Within r2SCAN meta-GGA, tetragonal CaSc8Pt10 (I4/m, tetragonal) is found to have a ΔHf of -1.22 eV per atom. MgNiAl2 (P4/mmm) was studied in r2SCAN meta-GGA, where its ΔHf equals -0.30 eV per atom. BaRuIn3 (Pm-3m) was studied in r2SCAN meta-GGA, where its ΔHf equals -0.39 eV per atom. MgTe (Fm-3m) (no spin) was studied in r²SCAN+rVV10, where its ΔHf equals -0.99 eV per atom. In experiments on MgTe (P63mc), the formation enthalpy is -208 kJ/mol (powder, tabulated experimental enthalpy).